Computed values

When CuI [P3m1] is calculated with HSE03, the computed band gap is 2.71 eV. In experiments on CuI (γ, F-43m), the band gap is 3.1 eV (direct).
When GaN [P63/mmc, #194] (starting from the P63/mmc structure) is calculated with GLLB-SC, the computed band gap is 2.16 eV. When GaN (wurtzite, P63mc) is measured, the band gap is 3.4 eV (optical).
When a sheet of TaMoTe4 is calculated with MS2, the computed band gap is 0.00 eV.
We ran PBE on GaIn2As3 [Cmcm, #63] (pressure: 6 GPa) and found that its computed band gap is 0.00 eV.
When In4PAsSb2 [Cm, #8] (under biaxial strain of +2% in the (001) plane) is calculated with PBEsol, the computed band gap is 0.00 eV.
We ran vdW-DF-C09 on Pb2ZrSnO6 [Fm-3m, #225] and found that its computed band gap is 2.47 eV.
When Sc2Ge2Te5 [P-3m1] (P-3m1 order with 29% unlike pairs) is calculated with rev-vdW-DF2, the computed band gap is 0.63 eV.
When VMoGe4 [Pmc21, #26] is calculated with LDA, the computed band gap is 0.00 eV.
When Li2Br3 [R-3c] is calculated with r2SCAN, the computed band gap is 0.00 eV.
We ran RPBE+SOC on TaSi3C4 [P3m1, #156] and found that its computed band gap is 0.00 eV.
We ran r2SCANh on MgZnSSe [Pmm2, #25] (+2% [001] uniaxial strain, lateral dimensions fixed) and found that its computed band gap is 3.04 eV.
We ran HSE06 on rock-salt CaO (ε_biax = +3% in the (001) plane, all other strains zero) and found that its computed band gap is 5.23 eV. Measurements on unstrained CaO (NaCl type, Fm-3m) find a band gap of 7.0 eV (approximate value).
We ran B3LYP on zinc-blende GaAs [F-43m, #216] and found that its computed band gap is 1.49 eV. In experiments on GaAs (F-43m), the band gap is 1.4 eV (zincblende).
When wurtzite InAs is calculated with r2SCAN (remark: doubtful: the gap is so narrow that the bands may be crossed or inverted), the computed band gap is 0.13 eV. As measured, InAs (wurtzite, P63mc) has a band gap of 0.48 eV (nanostructure, 10 K, polarized photocurrent spectroscopy).
We ran PBE+D3 on K3TeF [Pm-3m, #221] (ε_biax = +2.4% in the (001) plane, all other strains zero) (remark: doubtful) and found that its computed band gap is 2.26 eV.
We ran WC on K2Sb4S7 [C2/c, #15] and found that its computed band gap is 1.42 eV.
We ran PBE0 on VSeO4 [P21/c, #14] (FM) and found that its computed band gap is 4.05 eV.
We ran AM05 on a sheet of Hf2Pt2Se3S5 (under an in-plane biaxial strain of +1.5%) and found that its computed band gap is 1.08 eV.
When zinc-blende ZnS [F-43m] is calculated with GW (G0W0@PBE), the computed band gap is 3.34 eV. In the lab, ZnS (F-43m) shows a band gap of 3.6 eV (sphalerite, at Γ).
When MgCdScGa3O8 [R3m, #160] is calculated with PBEsol, the computed band gap is 2.42 eV.
When CsH2SbO4 [P21] (on the lattice of CsH2PO4) is calculated with HSE06@PBE, the computed band gap is 4.55 eV.
We ran GLLB-SC on NaGaSi2O6 [C2/c, #15] (uniaxially strained by +2.25% along [100]) and found that its computed band gap is 7.00 eV.
When Ta3SbO10 [Pm] (+1.6% uniaxial strain along [100]) is calculated with HSE06@PBE, the computed band gap is 3.55 eV.
We ran HSE06@PBE on LiBiO3 [R-3c, #167] (lattice fixed to that of LiNbO3) and found that its computed band gap is 2.48 eV. Measurements on unstrained LiBiO3 (Pccn) find an optical gap of 1.63 eV (diffuse reflectance).
We ran revPBE on Ga3PSb2 [Imm2, #44] and found that its computed band gap is 0.24 eV.
We ran LDA on CaMgO4 [P21/c, #14] and found that its computed band gap is 3.40 eV.
We ran r2SCAN on WMo3C4 [P63/mmc, #194] (under biaxial strain of -2.4% in the (0001) plane) and found that its computed band gap is 0.00 eV.
When α-CsSnI3 [Pm-3m, #221] (+2% [001] uniaxial strain, lateral dimensions fixed) is calculated with r2SCAN, the computed band gap is 0.51 eV.
We ran PBE on Ta2W3C2N3 [P3m1, #156] and found that its computed band gap is 0.00 eV.
We ran HSE06@PBE on HfZrS2Se2 [Pm, #6] and found that its computed band gap is 1.26 eV.
When SnGe2S3 [I4/mmm, #139] (lattice fixed to that of SnGe2Se3) is calculated with PBEsol, the computed band gap is 0.00 eV.
We ran WC on SrTiO3 [Pm-3m, #221] (lattice fixed to that of SrZrO3) and found that its computed band gap is 1.51 eV. When unstrained SrTiO3 (cubic perovskite, Pm-3m) is measured, the band gap is 3.25 eV.